{"compound": "Hf2CN", "space_group": "P4/mmm, No. 123", "system": "superlattice with a 3 + 3 repeat", "method": "vdW-DF-cx", "remark": "doubtful: the k-mesh, or the interpolation on it, may be too coarse", "density of states within about 0.4 eV of the Fermi level [states/eV per atom]": 0.227}
{"compound": "ordered Ta2Mo0.5W0.5Co", "space_group": "P4/mmm, No. 123", "system": "superlattice with a 1 + 1 repeat", "method": "revTPSS", "density of states within about 0.4 eV of the Fermi level [states/eV per atom]": 0.604, "spin polarisation near the Fermi level [%]": 38.06, "largest spin moment on one atom [μB]": 1.187}
{"compound": "ordered Ta0.5Nb0.5As0.5P0.5", "space_group": "Pmm2, No. 25", "system": "superlattice with a 4 + 4 repeat", "method": "DFT (PBEsol)", "density of states within about 0.4 eV of the Fermi level [states/eV per atom]": 0.238}
{"compound": "vanadium tantalum carbide (VTaC2)", "space_group": "R-3m, No. 166", "method": "AM05", "density of states within about 0.4 eV of the Fermi level [states/eV per atom]": 0.434}
{"compound": "yttrium aluminum germanide (YAlGe)", "space_group": "Cmcm, No. 63", "method": "DFT (PBE)", "density of states within about 0.4 eV of the Fermi level [states/eV per atom]": 0.303}
{"compound": "TiMoSe2S2", "space_group": "P-6m2, No. 187", "system": "superlattice with a 2 + 2 repeat", "method": "DFT (PBE)", "density of states within about 0.4 eV of the Fermi level [states/eV per atom]": 0.270}
{"compound": "Co2Pt2CuNi", "space_group": "Pmm2", "system": "1 + 1 superlattice", "method": "LDA (VWN)", "remark": "doubtful: the average over energy may be far from the value at the Fermi level itself, and can even change the other way", "density of states within about 0.4 eV of the Fermi level [states/eV per atom]": 1.093}
{"compound": "ordered NiSi0.25Ge0.75", "space_group": "Pm, No. 6", "method": "DFT (PBEsol)", "density of states within about 0.4 eV of the Fermi level [states/eV per atom]": 0.324}
{"compound": "ordered Mo0.5W0.5GeSi", "space_group": "Cmmm, No. 65", "system": "superlattice with a 1 + 1 repeat", "method": "r2SCAN meta-GGA", "density of states within about 0.4 eV of the Fermi level [states/eV per atom]": 0.153}
{"compound": "niobium molybdenum sulfide (NbMoS4)", "space_group": "Cm, No. 8", "method": "PBE+D3(BJ)", "remark": "doubtful", "density of states within about 0.4 eV of the Fermi level [states/eV per atom]": 0.438}
{"compound": "Pd-Au-Sn-Bi compound PdAuSn4Bi4", "space_group": "P222_1, No. 17", "system": "superlattice with a 2 + 2 repeat", "method": "DFT (PBEsol)", "density of states within about 0.4 eV of the Fermi level [states/eV per atom]": 0.454}
{"compound": "Cu2MnSnSe2S2", "space_group": "P-42_1m, No. 113", "system": "superlattice with a 2 + 2 repeat", "method": "RPBE", "density of states within about 0.4 eV of the Fermi level [states/eV per atom]": 0.193, "spin polarisation near the Fermi level [%]": 11.18, "largest spin moment on one atom [μB]": 4.052}
{"compound": "ZrHfTiPdSi4", "space_group": "Pm, No. 6", "system": "superlattice with a 1 + 1 repeat", "method": "DFT (PBEsol)", "density of states within about 0.4 eV of the Fermi level [states/eV per atom]": 0.525}
{"compound": "W", "space_group": "Im-3m", "method": "r2SCAN meta-GGA", "density of states within about 0.4 eV of the Fermi level [states/eV per atom]": 0.418, "Drude plasma energy (mean over directions) [eV]": 7.697, "resistivity times mean free path, ρλ (mean over directions) [10⁻¹⁶ Ω m²]": 8.584, "experimental value": "plasma energy = 7 eV (infrared surface-wave interferometry); W (Im-3m): product of resistivity and mean free path = 10.1 10⁻¹⁶ Ω m² (film, by Fuchs' model, Fuchs-Sondheimer fit of resistivity against thickness)"}
{"compound": "Nb-W-Al compound NbWAl10", "space_group": "P312, No. 149", "system": "superlattice with a 1 + 1 repeat", "method": "WC", "remark": "doubtful", "density of states within about 0.4 eV of the Fermi level [states/eV per atom]": 0.310}
{"compound": "yttrium tantalum silicide (YTaSi2)", "space_group": "Pmc2_1, No. 26", "method": "r2SCAN meta-GGA", "density of states within about 0.4 eV of the Fermi level [states/eV per atom]": 0.301}
{"compound": "Ni2BC", "space_group": "Pmma, No. 51", "system": "superlattice with a 1 + 1 repeat", "method": "DFT (PBE)", "density of states within about 0.4 eV of the Fermi level [states/eV per atom]": 0.436}
{"compound": "ordered CoGe0.5Si0.5", "space_group": "P2_1/m, No. 11", "method": "DFT (PBE)", "density of states within about 0.4 eV of the Fermi level [states/eV per atom]": 0.598, "spin polarisation near the Fermi level [%]": -13.42, "largest spin moment on one atom [μB]": 0.384}
{"compound": "LaSiGe", "space_group": "P2/c", "system": "2 + 2 superlattice", "method": "DFT (PBE)", "density of states within about 0.4 eV of the Fermi level [states/eV per atom]": 0.506}
{"compound": "ordered TaAs0.5P0.5", "space_group": "Imm2, No. 44", "method": "LDA (VWN)", "density of states within about 0.4 eV of the Fermi level [states/eV per atom]": 0.200}
{"compound": "Ti-Al compound TiAl", "space_group": "P-3m1, No. 164", "system": "superlattice with a 2 + 2 repeat", "method": "DFT (PBEsol)", "density of states within about 0.4 eV of the Fermi level [states/eV per atom]": 0.785, "Drude plasma energy (mean over directions) [eV]": 4.382, "Drude plasma energy (in the basal plane) [eV]": 5.043, "Drude plasma energy (along c) [eV]": 2.597, "resistivity times mean free path, ρλ (mean over directions) [10⁻¹⁶ Ω m²]": 10.98, "resistivity times mean free path, ρλ (in the basal plane) [10⁻¹⁶ Ω m²]": 8.375}
{"compound": "Y-Sc-In compound YScIn", "space_group": "P3m1, No. 156", "system": "superlattice with a 2 + 2 repeat", "method": "vdW-DF2", "remark": "doubtful", "density of states within about 0.4 eV of the Fermi level [states/eV per atom]": 1.165}
{"compound": "TiTaWVC2", "space_group": "Pm, No. 6", "system": "superlattice with a 1 + 1 repeat", "method": "DFT (PBE)", "remark": "doubtful: the average over energy may be far from the value at the Fermi level itself, and can even change the other way", "density of states within about 0.4 eV of the Fermi level [states/eV per atom]": 0.470}
{"compound": "TiNbCuRuAl4", "space_group": "Pmm2, No. 25", "system": "superlattice with a 1 + 1 repeat", "method": "WC", "density of states within about 0.4 eV of the Fermi level [states/eV per atom]": 0.613}
{"compound": "Nb2GaC MAX phase", "space_group": "P63/mmc", "method": "SCAN", "density of states within about 0.4 eV of the Fermi level [states/eV per atom]": 0.404}
{"compound": "NbWSe2S2", "space_group": "P-6m2, No. 187", "system": "superlattice with a 4 + 4 repeat", "method": "DFT-LDA", "density of states within about 0.4 eV of the Fermi level [states/eV per atom]": 0.394}
{"compound": "zirconium tungsten nitride (ZrWN2)", "space_group": "P-6m2, No. 187", "method": "revTPSS", "density of states within about 0.4 eV of the Fermi level [states/eV per atom]": 0.186}
{"compound": "Sn", "space_group": "Fm-3m", "method": "DFT (PBEsol)", "remark": "doubtful", "density of states within about 0.4 eV of the Fermi level [states/eV per atom]": 0.527}
{"compound": "ordered NiSb0.25P0.25As0.5", "space_group": "Pmm2, No. 25", "system": "superlattice with a 2 + 2 repeat", "method": "DFT (PBE)", "density of states within about 0.4 eV of the Fermi level [states/eV per atom]": 0.546}
{"compound": "MoWAl2N4", "space_group": "P3m1", "system": "2 + 2 superlattice", "method": "DFT (PBEsol)", "density of states within about 0.4 eV of the Fermi level [states/eV per atom]": 0.585}
{"compound": "tantalum niobium chromium phosphide (Ta2NbCrP4)", "space_group": "Pmn2_1, No. 31", "system": "superlattice with a 2 + 2 repeat", "method": "DFT (PBEsol)", "density of states within about 0.4 eV of the Fermi level [states/eV per atom]": 0.388}
{"compound": "Sc2TaNbAuAg", "space_group": "Cm, No. 8", "system": "superlattice with a 1 + 1 repeat", "method": "DFT (PBEsol)", "density of states within about 0.4 eV of the Fermi level [states/eV per atom]": 0.752}